First-principles data

Ba3CaSn2O6 (space group P-3m1) was studied in r2SCAN, where its mean atomic volume equals 19.1 Å3/atom.

Within r2SCAN, InMo3S3 (space group P63/m) is found to have a mean atomic volume of 20.8 Å3/atom.

Ti₂NbZn (space group Fm3̄m, No. 225) (no spin) was studied in r2SCAN, where its mean atomic volume equals 16.2 Å3/atom.

Within r2SCAN, Cd₂SnAs₄ (space group Pnma, No. 62) is found to have a mean atomic volume of 26.3 Å3/atom.

Within r²SCAN+U, Ca8La8Co7InNb8O48 (space group P1) is found to have a mean atomic volume of 12.5 Å3/atom.

La₃Mg₄In₄ (space group Immm, No. 71) was studied in r2SCAN, where its mean atomic volume equals 27.4 Å3/atom.

Gd12Nb3VO28 (space group C2/m) was studied in r2SCAN, where its mean atomic volume equals 13.5 Å3/atom.

Within r2SCAN, Al₃₅NbN₃₆ (space group P3m1, No. 156) is found to have a mean atomic volume of 10.5 Å3/atom.

Within r²SCAN+rVV10, Zn2SiO4-III (space group Pnma) is found to have a mean atomic volume of 12.2 Å3/atom. Experiment gives Zn2SiO4 (R-3) a volume of 12.46 Å³/atom (diffraction).

Within r2SCAN, Ni₂Zn₁₁ (space group I4̄3m, No. 217) is found to have a mean atomic volume of 13.2 Å3/atom. In the lab, it shows a volume of 13.65 Å³/atom (diffraction).

Ba₄Mg(CN₂)₄F₂ (space group P2₁/c, No. 14) was studied in HSE06, where its mean atomic volume equals 15.1 Å3/atom.

Within r2SCAN, Ti₅MoN₆ (space group P3₁12, No. 151) is found to have a mean atomic volume of 9.6 Å3/atom.

Mg₅CdO₆ (space group C2/m, No. 12) was studied in r2SCAN, where its mean atomic volume equals 10.0 Å3/atom.

Within r2SCAN, RhPt2 (space group I4/mmm) is found to have a mean atomic volume of 14.9 Å3/atom.

Ca16NiSi7O32 (space group P1) was studied in r2SCAN, where its mean atomic volume equals 12.4 Å3/atom.

CaZnSe₂ (space group Pmn2₁, No. 31) was studied in r²SCAN+rVV10, where its mean atomic volume equals 23.8 Å3/atom.

Within r2SCAN, Mg2Pd2Ga (space group Immm) is found to have a mean atomic volume of 17.3 Å3/atom.

Within HSE06, RbNiAsO4 (space group R-3) is found to have a mean atomic volume of 15.5 Å3/atom.

Within r2SCAN, B20 RhSi (space group P213) is found to have a mean atomic volume of 12.8 Å3/atom. Experiment gives RhSi (P21/c) a volume of 13.04 Å³/atom (diffraction).

Within r2SCAN, Pt₁₅HgSi₂₄ (space group P3m1, No. 156) is found to have a mean atomic volume of 16.2 Å3/atom.

Pb₅Zr₄TiO₁₅ (space group Cm, No. 8) was studied in HSE06, where its mean atomic volume equals 14.3 Å3/atom.

cubic Na₃SbSe₄ (space group I4̄3m, No. 217) was studied in r²SCAN+rVV10, where its mean atomic volume equals 25.6 Å3/atom. In experiments on it, the volume is 26.38 Å³/atom (diffraction).

Within r2SCAN, Ca₂V₃O₈ (space group C2/m, No. 12) is found to have a mean atomic volume of 12.0 Å3/atom.

Within r2SCAN, WCrB (space group Pnma, No. 62) is found to have a mean atomic volume of 10.7 Å3/atom.

Ca₂Zn₃Ga (space group Cm, No. 8) was studied in r2SCAN, where its mean atomic volume equals 20.7 Å3/atom.

Sc3Si6N11 (space group P4bm) was studied in r²SCAN+rVV10, where its mean atomic volume equals 11.2 Å3/atom.

CoW3(PO4)6 (space group R3) was studied in r²SCAN+U, where its mean atomic volume equals 13.7 Å3/atom.

Within r²SCAN+rVV10, Ti₂Ga₂Al (space group P4/m, No. 83) is found to have a mean atomic volume of 15.4 Å3/atom.

Within r²SCAN+rVV10, LiTlHPO₃ (space group C2, No. 5) is found to have a mean atomic volume of 13.5 Å3/atom. Experiment gives it a volume of 13.84 Å³/atom (diffraction).

Within r2SCAN, VFe₄Co (space group P4/mmm, No. 123) is found to have a mean atomic volume of 11.8 Å3/atom.

LaZnC (space group C2/m) was studied in PBEsol, where its mean atomic volume equals 19.4 Å3/atom.

LiBaYO₃ (space group Cmcm, No. 63) was studied in r²SCAN+rVV10, where its mean atomic volume equals 14.5 Å3/atom.